Computed values

Crystal; Space group; observed; Method; V/N [Å³/atom]
cubic Zr8ON7; Fm-3m; -; DFT (r2SCAN); 12.1
cubic trifluorosulfonium tetrafluoroborate; P23; (SF3)(BF4) (Pnma): volume = 13.77 Å³/atom (diffraction); HSE06+D3; 16.0
tetragonal CaPt2AuB; P4mm; -; DFT (r2SCAN); 16.2
cubic Mg4Cu3ZnGe4; P-43m; -; r2SCAN+rVV10; 17.1
tetragonal Mg6GeSb; P4/nmm; -; DFT (r2SCAN); 23.6
orthorhombic (NO2)NbF6; Cmmm; -; r2SCAN+rVV10; 13.0
orthorhombic Nb5MoGeSb; Pmm2; -; DFT (r2SCAN); 17.4
rhombohedral WRe8C; R3m; -; DFT (r2SCAN); 13.9
Ca2HgAs2; Cmc21; -; hybrid DFT (HSE06); 25.5
tetragonal palladous oxide; P42/mmc; volume = 12.23 Å³/atom (diffraction); DFT (r2SCAN); 12.5
monoclinic Te8S; C2; -; DFT (r2SCAN); 35.5
cubic Sc3MgC; Pm-3m; -; DFT-LDA; 18.5